Simulation summary

formula; symmetry; case; method; remark; result; experimental value
L12 Ni3Fe; -; -; GGA-PBEsol; -; "density of states within about 0.4 eV of the Fermi energy 0.813 states/eV per atom; spin polarization near EF -59.00 %; maximum site-projected spin moment 2.865 Bohr magnetons"; ordered moment 2.75 μB (for Fe, neutron diffraction)
Ni4P2SbAsS4; P1; -; revTPSS; -; density of states within about 0.4 eV of the Fermi energy 0.500 states/eV per atom; -
SrPd2AsP; I4mm; neutral P vacancy, 25-atom cell; GGA-PBEsol; -; density of states within about 0.4 eV of the Fermi energy 0.434 states/eV per atom; -
Ti2AlN; P63/mmc; B substituting for N, 1 in 8; LDA; -; density of states within about 0.4 eV of the Fermi energy 0.436 states/eV per atom; -
GaAlNAs; R3m; neutral As on the N site, 28-atom cell; LDA; -; density of states within about 0.4 eV of the Fermi energy 0.140 states/eV per atom; -
CoNiSn4; P4/mmm; -; r²SCAN; -; density of states within about 0.4 eV of the Fermi energy 0.351 states/eV per atom; -
Cu3Sn; P6_3/mmc; -; GGA-PBEsol; -; density of states within about 0.4 eV of the Fermi energy 0.259 states/eV per atom; -
SnSi3Ge4; P3m1; neutral Ge vacancy (site 4 of 4), 32-atom cell; GFN1-xTB (tight binding); -; density of states within about 0.4 eV of the Fermi energy 0.228 states/eV per atom; -
ZrTaC2; R-3m; neutral Zr on the Ta site, 28-atom cell; GGA-PBEsol; -; density of states within about 0.4 eV of the Fermi energy 0.268 states/eV per atom; -
rocksalt EuO; -; -; r²SCAN; doubtful; "density of states within about 0.4 eV of the Fermi energy 0.630 states/eV per atom; spin polarization near EF 83.00 %"; -
ZrTa2Nb3N6; Cm; neutral N vacancy (next to 5 Nb and 1 Zr), 36-atom cell; GGA-PBEsol; -; density of states within about 0.4 eV of the Fermi energy 0.306 states/eV per atom; -
LiMg14Sn; Amm2; -; GGA-PBE; -; density of states within about 0.4 eV of the Fermi energy 0.396 states/eV per atom; -
CoPtSi2; Pmc2_1; -; LDA; -; density of states within about 0.4 eV of the Fermi energy 0.248 states/eV per atom; -
A15 Nb3Al; Pm-3n; In substituting for Al, 1 in 8; GGA-PBEsol; -; density of states within about 0.4 eV of the Fermi energy 1.236 states/eV per atom; -
ZrGa3; C2/m; neutral Zr vacancy, 32-atom cell; r²SCAN; -; density of states within about 0.4 eV of the Fermi energy 0.284 states/eV per atom; -
WGeSi; C2/m; neutral Si vacancy, 36-atom cell; r²SCAN; -; density of states within about 0.4 eV of the Fermi energy 0.292 states/eV per atom; -